First-principles data

When BiInO₈Ta₂ in P1̄ ((001) in-plane biaxial strain of +0.8%) is calculated with r2SCAN+SOC, the calculated direct band gap is 3.504 eV.
We ran r2SCAN on C₃Mo₂Ti₂ in C2/m (remark: without LO-TO splitting) and found that its highest phonon wavenumber at q = 0 (without LO–TO splitting) is 725 1/cm.
We ran PBEsol+SOC on hexagonal gadolinia ((101̄0) in-plane biaxial strain of -2.4%) and found that its largest atomic spin magnetic moment is 6.735 μB and its magnitude of the largest atomic orbital magnetic moment is 0.016 μB.
When AuCa₂Pd in P4/mmm is calculated with optPBE-vdW, the N(E) within ~0.2 eV of EF is 0.452 states/eV per atom and the average Fermi velocity is 6.607 10⁵ m/s.
We ran PBEsol on IrRh₂V in Ama2 and found that its N(E) within ~0.2 eV of EF is 0.531 states/eV per atom, its G_Hill is 169.6 GPa, its aggregate Young's modulus Y (VRH) is 430.4 GPa, its VRH Poisson's ratio is 0.269, its vL (polycrystal) is 6.195 km s⁻¹ and its polycrystalline transverse sound velocity is 3.485 km s⁻¹.
We ran PBEsol on Al₂MgSSeTe₂ in P1 and found that its enthalpy of formation is -0.78 eV per atom.
We ran SCAN on stishovite (SiO2) in P42/mnm and found that its cell volume per atom is 7.8 Å3/atom. In experiments on it, the volume is 7.77 Å³/atom (diffraction).
We ran HSE03 on Ge₆HfTaTi in P2 and found that its cell volume per atom is 16.4 Å3/atom.
We ran r2SCAN on BaLu₃ in P4/mmm and found that its N(E) within ~0.2 eV of EF is 1.627 states/eV per atom, its average Fermi velocity is 2.245 10⁵ m/s, its direction-averaged Drude plasma frequency is 3.092 eV, its in-plane Drude plasma frequency is 3.514 eV, its intraband plasma frequency ωp (E ∥ c) is 1.997 eV and its (ρλ)_avg over directions is 16.29 10⁻¹⁶ Ω m².
When AlGaMgS₂SeTe in P1 is calculated with HSE06, the enthalpy of formation is -0.99 eV per atom.
We ran AM05 on SrIn2I4 in C2/m and found that its calculated band-gap energy is 2.41 eV.
We ran r2SCAN on AlGaN₄Sc₂ in P4/mmm and found that its cell volume per atom is 10.3 Å3/atom.
We ran MACE-MPA-0 (machine-learned potential) on CSi₂SrTa₂ in P4/mmm and found that its frequency of the lowest Γ-point optical mode (negative values denote imaginary frequencies) is 84.71 1/cm.
We ran MACE-MPA-0 (machine-learned potential) on F₆InNaSr in P312 (pressurized to 5 GPa) and found that its cell volume per atom is 15.3 Å3/atom.
When HfOZr₃ in Pm3̄m is calculated with LDA, the N(E) within ~0.2 eV of EF is 0.791 states/eV per atom.
We ran r2SCAN+SOC on AuIr₃ in Cmmm (in the unit cell of Pt₃Au) and found that its calculated band-gap energy is 0.00 eV.
When ordered HgS₀.₂Se₀.₈ in R3m is calculated with PET-OMat-S (machine-learned potential), the bulk modulus B is 42 GPa.
When GaMgPd in P6̄m2 is calculated with r2SCAN, the frequency of the lowest Γ-point optical mode (negative values denote imaginary frequencies) is 82.01 1/cm, the basal-plane resistivity due to electron-phonon scattering at 300 K is 6.882 uOhm cm, the phonon-limited resistivity along the c axis at 300 K is 17.01 uOhm cm, the dimensionless electron–phonon coupling λel-ph is 0.314 and the electronic mean free path ℓ at 300 K is 14.74 nm.
We ran PBEsol on Al₂InP₂Sb in Cm (+2.4% strain along the [100] axis, no transverse cell relaxation) and found that its strain energy Es is 5.520 meV atom⁻¹ and its applied uniaxial stress (σ > 0 for tension) is 2.973 GPa.
When PdSn in P6₃/mmc is calculated with r2SCAN, the N(E) within ~0.2 eV of EF is 0.462 states/eV per atom and the average Fermi velocity is 8.199 10⁵ m/s.
We ran r2SCAN+rVV10 on BiSbSeTe₂ in R3̄m and found that its calculated band-gap energy is 0.33 eV.
We ran PBEsol on BiCuO4 in Cmmm (-0.5% biaxial strain in the (001) plane) and found that its cell volume per atom is 11.6 Å3/atom.
We ran PBEsol+D3(BJ)-ATM on Al₂As₃In₂Sb in P4̄m2 and found that its calculated direct band gap is 0.432 eV.
We ran PBEsol+DMFT on CuO (cupric oxide) in P4₂/mmc (uniaxial strain ε = -0.8% along [100]) and found that its highest long-lived on-site d-electron moment in the paramagnetic (PM) phase is 0.833 μB and its maximum instantaneous local moment of a d shell is 0.938 μB.
We ran PBEsol on ordered In₀.₆Al₀.₄P in R3m and found that its bulk modulus B is 74 GPa.
We ran LDA on Ge2Sn5Si in Cmm2 (+3% biaxial strain in the (001) plane) (remark: without LO-TO splitting) and found that its highest phonon wavenumber at q = 0 (without LO–TO splitting) is 329 1/cm.
When ZnGa2GeO6 in P-3m1 is calculated with RPA@r2SCAN, the enthalpy of formation is -1.81 eV per atom.
When InAl3N3As in Pm is calculated with PET-OMAD-S (machine-learned potential), the frequency of the lowest Γ-point optical mode (negative values denote imaginary frequencies) is 79.85 1/cm.
We ran PBEsol+SOC on CoPd₇ in I4/mmm and found that its magnetization M is 0.53 μB per atom.
We ran HSE06 on AlSnTe3 in P-31m (+2% biaxial strain in the (0001) plane) and found that its calculated direct band gap is 1.200 eV.
We ran MACE-MPA-0 (machine-learned potential) on Br₄KRb₂Tl in P2/m and found that its G_Hill is 6.31 GPa, its aggregate Young's modulus Y (VRH) is 16.27 GPa, its VRH Poisson's ratio is 0.290, its vL (polycrystal) is 2.378 km s⁻¹, its polycrystalline transverse sound velocity is 1.294 km s⁻¹ and its Debye temperature from elastic constants is 125.2 K.
When Cu₃Ru₂ in I4/mmm is calculated with PBEsol, the resistivity–mean free path product in the basal plane is 4.226 10⁻¹⁶ Ω m², the ρλ along the c-axis is 20.50 10⁻¹⁶ Ω m² and the VRH Poisson's ratio is 0.374.